| crystal | symmetry | functional | volume per atom [A^3/atom] | expt. |
|---|---|---|---|---|
| RbInS2 | C2/c | r²SCAN+rVV10 | 29.4 | volume 29.33 Å³/atom (diffraction) |
| Ba2AgO4 | I4/mmm, No. 139 | DFT (r2SCAN) | 16.1 | - |
| NaNi(CO3)(SO4) | P2_1, No. 4 | r²SCAN+U | 13.3 | - |
| TlSmP2Se6 | P2_1, No. 4 | r²SCAN+rVV10 | 26.2 | - |
| sodium zinc arsenate (NaZnAsO4) | P6_3, No. 173 | DFT (r2SCAN) | 13.6 | - |
| CaAg6Ga6 | Immm, No. 71 | DFT (r2SCAN) | 17.8 | - |
| (NH4)2ReI6 | P4/mnc, No. 128 | r²SCAN+rVV10 | 20.8 | volume 20.53 Å³/atom (diffraction) |
| La5As4Se | I4/mmm, No. 139 | r²SCAN+rVV10 | 29.1 | - |
| Cu3GaF8 | C2, No. 5 | DFT (r2SCAN) | 12.9 | - |
| Na6SrCl8 | Fm-3m, No. 225 | r²SCAN+rVV10 | 23.9 | - |
| Y2MgSn2 | P4/mbm, No. 127 | DFT (r2SCAN) | 26.4 | - |
| Rh2CrSb | I4/mmm, No. 139 | DFT (r2SCAN) | 15.2 | - |
| CaCu2Zn10 | Fmmm, No. 69 | DFT (r2SCAN) | 14.8 | - |
| Ba6As2ON | P2_1/c, No. 14 | r²SCAN+rVV10 | 30.1 | - |
| La2MgRh3Si4 | P-4m2, No. 115 | DFT (r2SCAN) | 18.4 | - |
| AcNpTiO6 | P312 | DFT (r2SCAN) | 15.2 | - |
| K2CaRhO4 | P2/m | DFT (r2SCAN) | 13.9 | - |
| TlSr2FeO5 | Cmc2_1, No. 36 | r²SCAN+U | 14.2 | - |
| orthorhombic LuFeO3 | Pnma | r²SCAN+U | 11.0 | volume 10.94 Å³/atom (diffraction) |
| Fr3Sb | P63/mmc | r²SCAN+rVV10 | 57.0 | - |
| ErMg | Pm-3m | DFT (r2SCAN) | 26.6 | volume 26.49 Å³/atom (diffraction) |
| oxovanadium(V) phosphate (VO(PO4)) | C2/c, No. 15 | DFT (r2SCAN) | 11.2 | VO(PO4) (Pnma): volume 11.87 Å³/atom (diffraction) |
| TiRh3Zn2 | Cmmm | DFT (r2SCAN) | 13.7 | - |
| CaYPdPt | Amm2, No. 38 | DFT (r2SCAN) | 22.5 | - |